Calculated properties

Q: What does HSE06+D3(BJ) give for Sr2TeCl2 (#164)?
A: The theoretical band gap is 3.85 eV.

Q: What does HSE give for LaRuAl (C2/m)?
A: The theoretical band gap is 0.00 eV.

Q: What does HSE12s give for Zn2Pb2SSe3 (#160)?
A: The theoretical band gap is 0.94 eV.

Q: What does HISS give for Ca2ZrSnO6 (Pmm2) (on the lattice of Pb2ZrSnO6)?
A: The theoretical band gap is 5.56 eV.

Task: estimate the GLLB-SC result for Na3Ba3P2Bi (#189) (at 3 gigapascals).
Answer: theoretical band gap 1.80 eV

Task: estimate the HSE06+D3(BJ) result for 1T-Nb2CS2 (at 1 gigapascals).
Answer: theoretical band gap 0.00 eV
In experiments on Nb2CS2 (MXene) at ambient pressure, the band gap is 0 eV (a metal, no gap).

Q: What does r²SCAN give for Sr3Pb5O8 (I4mm)?
A: The theoretical band gap is 2.10 eV.

Task: estimate the vdW-DF3-opt1 result for SnSi4Ge4C (#8) (+0.75% isotropic strain within the (100) plane).
Answer: theoretical band gap 0.00 eV

Q: What does GGA-PBEsol give for rosiaite-type manganese(II) antimonate?
A: The theoretical band gap is 0.00 eV.
In experiments on MnSb2O6 (P321), the band gap is 1.78 eV (nanostructure, photoacoustic spectroscopy).

Task: estimate the optB88-vdW result for Mo4Se2TeS5 (#8).
Answer: theoretical band gap 0.00 eV

Q: What does HISS give for NiPt3Fe4 (#12)?
A: The theoretical band gap is 0.00 eV.

Task: estimate the TASK result for CaSrO2 (#166) (+2% isotropic strain within the (0001) plane).
Answer: theoretical band gap 5.00 eV

Q: What does vdW-DF2 give for W2Ti2SSe7 (#156)?
A: The theoretical band gap is 0.00 eV.

Task: estimate the HSE result for CrNb3Zr2N6 (#156) (ISPIN = 1).
Answer: theoretical band gap 0.00 eV

Q: What does HSE give for HgZn4SeTe4 (Cm) (at 6 GPa)?
A: The theoretical band gap is 1.69 eV.

Task: estimate the HISS result for Ta3SiC (#63).
Answer: theoretical band gap 0.00 eV

Task: estimate the DFT-LDA result for orthorhombic CsPbBr3 (Pnma) (-2.4% uniaxial strain along [010], other dimensions held).
Answer: theoretical band gap 2.78 eV

Q: What does r²SCAN+rVV10 give for GaMgCr4 (#129) (lattice parameters set to Cr4AlGa values) (remark: doubtful)?
A: The theoretical band gap is 0.00 eV.

Task: estimate the GGA-PBEsol result for SrAg2SnS4 (I222) (-2.4% uniaxial strain along [010], other dimensions held).
Answer: theoretical band gap 0.00 eV

Q: What does PBEsol+DMFT give for RuBi2O6 (C2/m) (+0.8% biaxial strain in the (100) plane)?
A: The theoretical band gap is 0.00 eV.

Task: estimate the HSE result for CaSn2Te3 (P-3m1) (+2% biaxial strain in the (0001) plane).
Answer: theoretical band gap 0.95 eV

Q: What does HSE give for Ir2Cr (#8)?
A: The theoretical band gap is 0.00 eV.

Task: estimate the HSE result for Ni3Si (Pm-3m) (-1% biaxial strain in the (110) plane).
Answer: theoretical band gap 0.00 eV
Measurements on unstrained Ni3Si (Pm-3m) find a band gap of 0 eV (metallic, no gap).

Task: estimate the rev-vdW-DF2 result for BiSc3N (#221).
Answer: theoretical band gap 0.00 eV